First-principles data

HSE06@PBE gives an atomically thin sheet of WMoS$_{4}$ (under an in-plane biaxial strain of +1.5%) a computed energy gap of 2.17 eV. GGA-PBEsol predicts that Ti$_{2}$Mo$_{2}$C$_{3}$ (R3m, no. 160) (under biaxial strain of -1% in the (0001) plane) has a cell parameter a of 2.987 Å, a cell length c of 29.87 Å, a calculated density of 6.987 g/cm³, a mean distance to the closest neighbouring atom of 2.103 Å, a shortest Mo–X distance (X in the first shell) of 2.126 Å and a distance from Mo to its farthest first-shell neighbor of 2.199 Å. r²SCAN gives Zr2AlC MAX phase (P63/mmc) a D(E) averaged from about 0.2 eV below to about 0.2 eV above E$_{F}$ of 0.295 states/eV per atom. r²SCAN gives magnesium metasilicate (R32, no. 155) an electron effective mass m* of 0.39 m0. PBE0@PBE gives α-lithium gallium oxide (uniaxial strain ε = +1.2% along [11-20]) a computed energy gap of 6.37 eV. In experiments on unstrained LiGaO2 (Pna21), the band gap is 5.2 eV. GGA-PBE predicts that MgZn$_{3}$SSe$_{2}$Te (Pm, no. 6) has an E$_{f}$ of -0.74 eV atom⁻¹. rev-vdW-DF2 predicts that TaW3Se8 (Imm2) has a computed energy gap of 0.00 eV. GGA-PBE predicts that a sheet of V2O5 (-0.75% biaxial strain in its plane) has a computed direct gap E$_{g}$,dir of 1.806 eV. GGA-PBE predicts that CoCuAl2 (Cmme) (+3% biaxial strain in the (001) plane) has a computed energy gap of 0.00 eV. DFT-LDA gives HfCoSi (F-43m) (-0.75% biaxial strain in the (110) plane) a magnetic moment per atom of 0.16 μB/atom. DFT-LDA gives a sheet of MoReS4 (-1.5% biaxial strain in its plane) a WF of 4.60 eV. DFT-LDA gives Pt$_{4}$SSe$_{5}$Te$_{2}$ (P3m1, no. 156) a computed energy gap of 0.00 eV. GGA-PBEsol gives HfMoN$_{2}$ (P-6m2, no. 187) a lowest ω$_{opt}$(Γ) (< 0 if imaginary) of 117.6 cm^-1. HSE03 gives M'-gadolinium tantalate a computed energy gap of 5.36 eV. MACE-MPA-0 (machine-learned potential) gives TiNbO$_{4}$ (I-4m2, no. 119) an E − E(P-421m) of -19.79 meV atom⁻¹. GGA-PBEsol predicts that PtAgCuAl (Pmmm, no. 47) (uniaxial strain ε = -0.5% along [010]) has a volume per atom of 14.2 Å^3/atom. GGA-PBE predicts that NbRu$_{2}$Al (P4/mmm, no. 123) ([110], [001] shear strain component = +2.25%) has a D(E) averaged from about 0.2 eV below to about 0.2 eV above E$_{F}$ of 0.306 states/eV per atom and a mean Fermi speed of 4.501 10⁵ m/s. GFN1-xTB (tight binding) gives SnSi$_{4}$C$_{5}$ (I-4m2, no. 119) an electron effective mass m* of 0.44 m0. GLLB-SC predicts that Zr$_{3}$SiO$_{8}$ (P-43m, no. 215) has a computed energy gap of 7.01 eV. MACE-MPA-0 (machine-learned potential) predicts that Mg2GeSiO6 (R3) (+0.5% biaxial strain in the (0001) plane) has a volume per atom of 9.6 Å^3/atom. r2SCAN+rVV10 gives MgMnSe2 (P-4m2) a volume per atom of 25.3 Å^3/atom. mBJ predicts that Y$_{3}$In$_{4}$N$_{7}$ (C2/m, no. 12) (cell parameters taken from Y$_{3}$Sc$_{4}$N$_{7}$) has a computed energy gap of 2.53 eV. GGA-PBEsol gives TiHf$_{2}$NbO$_{8}$ (Cmm2, no. 35) a calculated density of 7.389 g/cm³, a mean distance to the closest neighbouring atom of 2.007 Å, a cell parameter a of 6.696 Å, a unit-cell edge length b of 6.747 Å, a cell length c of 6.225 Å and an avg. NN distance at the Ti site (6 neighbors) of 2.006 Å. GFN1-xTB (tight binding) gives 1T-platinum(IV) sulfide (P-3m1, no. 164) (remark: without LO-TO splitting) a highest Γ-point phonon frequency of 255 cm^-1. When PtS2 (P-3m1) is measured, the highest zone-centre phonon is 343 cm⁻¹ (film, Raman).